First-principles data

| crystal | symmetry | case | method | remark | calculated band gap E_g [eV] | observed |
|---|---|---|---|---|---|---|
| AuKTe | Cmcm | - | r²SCAN | - | 2.05 | - |
| Rb2PdC2 | P-3m1 | - | HSE | - | 2.42 | optical gap = 2.77 eV (at the absorption edge's inflection point, at an unstated temperature, by diffuse reflectance, on a powder) |
| AgTl2LiTe4 | I-42m | - | HSEsol | - | 0.39 | - |
| SnCaSe2 | R-3m | - | HSE | - | 1.44 | - |
| U4As3N4 | Amm2 | - | r²SCAN | - | 0.00 | - |
| chalcopyrite lithium indium diselenide | - | - | r²SCAN+rVV10 | - | 2.11 | LiInSe2 (Pna21): band gap = 2.83 eV (298 K) |
| KSi2N3 | P21/c | - | HSE | - | 4.51 | - |
| CrP2O7 | P21 | - | r²SCAN+rVV10 | - | 0.45 | - |
| Li11O2Br7 | I4/mmm | - | GGA-PBE | - | 4.47 | - |
| ruthenium diselenide (RuSe2) | Pnnm | - | HSE | - | 1.38 | RuSe2 (Pa-3): optical gap = 1.0 eV (298 K) |
| Cu2TaSc2P4 | P-3m1 | - | r²SCAN | - | 0.00 | - |
| Hg3TlO2F3 | Cm | - | r²SCAN+rVV10 | - | 1.83 | - |
| Os3W4Ta9S2 | P4mm | - | r²SCAN+rVV10 | - | 0.00 | - |
| Y6Bi2Se5S7 | Pm | - | HSE | - | 2.41 | - |
| InPtLu | P-62m | - | r²SCAN | - | 0.00 | - |
| MnTl2Br5 | P3 | - | r²SCAN+U+rVV10 | - | 1.69 | - |
| VSn3Sr4O12 | P21 | - | r²SCAN+U | - | 1.18 | - |
| K2BaP6 | P6/mmm | - | HSE | - | 1.42 | - |
| rubidium tetratitanate (Rb2Ti4O9) | C2/m | - | r²SCAN+rVV10 | - | 3.55 | - |
| stannite SnZnAg2Te4 | - | - | r²SCAN+rVV10 | - | 0.00 | - |
| BiGdSr | I4/mmm | - | r²SCAN+rVV10 | - | 0.00 | - |
| Sc2ClF5 | P2/m | - | HSE | - | 6.10 | - |
| Ga3Te2Se | C2/m | - | HSE | - | 1.83 | Ga3Te2Se (alloy, C2/m): band gap = 1.78 eV (nanostructure, room-temperature photoluminescence) |
| Ti2NbBi | P4/mmm | - | r²SCAN | - | 0.00 | - |
| hexagonal Bi2Ge2Te5 | P-3m1 | - | HSE | - | 1.00 | - |
| Tb2TeO6 | P-31m | - | HSE | 4f levels left out | 4.42 | - |
| VLi3S4 | I-42m | start: r²SCAN | GW (G0W0@r²SCAN) | - | 3.18 | - |
| Be2(BO3)F | R-3c | - | DD-r²SCANH | - | 11.00 | - |
| barium metasilicate (BaSiO3) | R-3 | - | r²SCAN | - | 4.61 | - |
| AuCuNa2Br6 | P1 | - | HSE | - | 0.99 | - |
| Ga3Co2Gd | P6/mmm | - | r²SCAN | - | 0.00 | - |
| BaLi4Te3 | P4/mmm | - | HSE | - | 2.20 | - |